Calculated properties

Sr4Pt (space group P2/m)
functional: HSE
density of states within about 0.2 eV of the Fermi level: 0.605 states/eV per atom

lanthanum sulfide (space group R-3)
functional: WC
volume: 30.9 Å³ per atom
experiment: La2S3 (Pnma): volume 25.78 Å³/atom (diffraction)